DFT results

## monoclinic AlCd2Pd (space group Pm, No. 6)
MACE-MPA-0 (machine-learned potential) results
formation energy: -0.27 eV/atom

## orthorhombic AlGaPAs (space group Pmm2, No. 25), uniaxial strain ∥ [010]: -2.4%
WC results
hole mass (harmonic mean over directions): 0.209 m_e

## Y6V4Rh13 (space group Im-3m)
GGA-PBE results
formation energy: -0.55 eV/atom

## tellurium-I, (0001) biaxial strain, ε = +0.5%
GGA-PBE results
remark: doubtful: the gap is so narrow that the bands may be inverted
hole mass (harmonic mean over directions): 0.113 m_e
experiment: unstrained Te (P3121): hole mass = 0.19 m_e (density-of-states)

## orthorhombic Ga3PSb2 (space group C222, No. 21)
B3LYP results
remark: doubtful: it includes the strain energy of another functional's geometry
energy relative to the I-4m2 order: -7.471 meV/atom

## cubic dicobalt silicate (Co2SiO4) (space group Fd-3m, No. 227), (001) biaxial strain, ε = -0.5%
PET-OMat-S (machine-learned potential) results
energy relative to the unstrained cell: 0.431 meV/atom
mean in-plane stress, positive in tension: -1.482 GPa

## trigonal tin(IV) oxide (SnO2) (space group P3221, No. 154)
SevenNet-0 (machine-learned potential) results
bulk modulus: 19 GPa
experiment: SnO2 (cassiterite, P42/mnm): bulk modulus = 218 GPa (isothermal)

## wurtzite gallium monoarsenide, uniaxial strain ∥ [0001]: +2.4%
GGA-PBEsol results
energy relative to the unstrained cell: 5.485 meV/atom
uniaxial stress, positive in tension: 3.318 GPa

## B2 caesium iodide
GGA-PBE results
remark: without LO-TO splitting
highest zone-center phonon frequency: 46 cm-1
experiment: highest zone-centre phonon = 63.7 cm⁻¹ (give or take 1.7)

## rhombohedral Ge2SSe (space group R-3m, No. 166), 1 GPa
GGA-PBE results
volume: 20.9 Å³/atom

## Nb3Mo3CuAl (space group R3), +1.2% shear strain between [11-20] and [0001]
MACE-MPA-0 (machine-learned potential) results
energy relative to the unstrained cell: 0.815 meV/atom
shear stress: 1.351 GPa

## orthorhombic Zr2TiS6 (space group Immm, No. 71)
WC results
net magnetic moment: 0.03 μB/atom